{"formula": "Ba₂CdWO₆", "sg": "I4/m", "case": "at p = 6 GPa", "xc": "N12-SX", "calculated direct gap E_g,dir [eV]": 5.019}
{"formula": "Ti₃MoRu₄", "sg": "Pmmm", "xc": "PET-MAD-S 1.6 (machine-learned potential)", "heat of formation [eV per atom]": -0.58}
{"formula": "Sc3Si2", "sg": "P4/mbm", "xc": "DFT (PBEsol)", "atomic volume [A^3/atom]": 18.7}
{"formula": "RbTaN₂", "sg": "R3̄m", "xc": "DFT (PBEsol)", "calculated direct gap E_g,dir [eV]": 1.678, "expt.": "RbTaN2 (Pbca): band gap 2.5 eV (powder, diffuse reflectance)"}
{"formula": "ordered Ge₀.₄Sn₀.₆", "sg": "Imma", "xc": "DFT (LDA)", "density of states N(E) averaged over approximately E_F ± 0.2 eV [states/eV per atom]": 0.104}
{"formula": "Sr₂GaBiO₆", "sg": "C2/m", "case": "lattice fixed to that of Sr₂AuBiO₆", "xc": "DFT (PBEsol)", "calculated direct gap E_g,dir [eV]": 0.677}
{"formula": "NbCoNiAl", "sg": "F-43m", "case": "+2% uniaxial strain along [111], other dimensions held", "xc": "hybrid DFT (HSE06)", "density of states N(E) averaged over approximately E_F ± 0.2 eV [states/eV per atom]": 0.398, "spin polarisation of the electronic states near the Fermi level [%]": -5.47, "maximum atom-resolved spin moment [μ_B]": 1.826}
{"formula": "ordered SbSeBr₀.₂₅Cl₀.₇₅", "sg": "P3m1", "xc": "HSE06+D3", "atomic volume [A^3/atom]": 29.1}
{"formula": "WRuAl", "sg": "I4mm", "xc": "MS2", "density of states N(E) averaged over approximately E_F ± 0.2 eV [states/eV per atom]": 0.463, "average electron speed at the Fermi level [10⁵ m/s]": 4.729}
{"formula": "SrSeO₄", "sg": "I4₁/amd", "xc": "evGW@r2SCAN", "calculated direct gap E_g,dir [eV]": 8.101}
{"formula": "Na2ZnSiTe4", "sg": "I-4", "xc": "DFT (r2SCAN)", "crystallographic density D_x [g/cm3]": 4.106, "average nearest-neighbor distance [angstrom]": 2.691, "unit-cell edge length a [angstrom]": 7.160, "unit cell dimension c [angstrom]": 10.25, "mean distance d_avg of the 4 nearest atoms from the Na site [angstrom]": 3.141}
{"formula": "Hf₃SSe₅", "sg": "R3", "xc": "M11-L", "directionally averaged hole effective mass (harmonic mean) [m0]": 0.356}